Task: estimate the LDA result for AlGa₃NSb₃ (R3m, no. 160) (remark: doubtful: it includes the strain energy of another functional's geometry).
Answer: E_form -0.02 eV atom⁻¹

Q: What does PBEsol give for scheelite-type NaO₄I (I4₁/a, no. 88) ((001) plane strained biaxially by -1%)?
A: The wavenumber of the lowest-lying optical phonon at the Brillouin zone centre (negative if imaginary) is 84.44 cm⁻¹, the ε∞ (isotropic average) is 3.390 and the mean long-wavelength refractive index is 1.841.
Experiment gives unstrained NaO4I (H0_4, tetragonal, I41/a) a refractive index of 1.705 (at 589 nm, in the basal plane).

Task: estimate the r2SCAN result for Ta8Ru3Zn (P4/mmm) (at 8 GPa).
Answer: mean density of states in a window of roughly ±0.4 eV centred on EF 0.686 states/eV per atom

Task: estimate the SG4 result for ScInS2 (P-3m1).
Answer: wavenumber of the lowest-lying optical phonon at the Brillouin zone centre (negative if imaginary) 35.53 cm⁻¹

Q: What does PET-MAD-S 1.6 (machine-learned potential) give for Sn₃Ti₃Ta₂Zr (Amm2, no. 38) (remark: without LO-TO splitting)?
A: The highest phonon wavenumber at q = 0 (without LO–TO splitting) is 307 cm⁻¹.

Task: estimate the LDA result for MnRuBr6 (C2/m) (remark: doubtful: it includes the strain energy of another functional's geometry).
Answer: E_form -0.73 eV atom⁻¹

Task: estimate the HSEsol result for Sn₄NiPd₂ (R3̄m, no. 166).
Answer: theoretical band-gap energy 0.00 eV

Q: What does LDA give for CrPd₂Te₄ (C2/m, no. 12) (up-up-down-down spin configuration)?
A: The largest local spin magnetic moment μ_spin is 2.209 Bohr magnetons and the total energy with respect to the solution started from parallel spins is 16.86 meV per Cr atom.

Task: estimate the HSE06+D3 result for C8H14O6Te2 (P-1).
Answer: theoretical band-gap energy 5.01 eV

Task: estimate the PBEsol result for Fe₇Nb₂ (Fmmm, no. 69).
Answer: magnetic moment per atom 1.30 μB per atom

Task: estimate the r2SCAN+SOC result for Al₂CuPtTi₂ (P6̄m2, no. 187) (ε_[11̄00] = -2.4%, uniaxial).
Answer: cell volume per atom 14.8 Å^3/atom

Task: estimate the HSE06 result for tetragonal NbYO₄ (I4₁/a, no. 88).
Answer: theoretical band-gap energy 5.58 eV
Measurements on NbYO4 (C2/c) find a band gap of 4.1 eV (powder, absorption edge and luminescence excitation).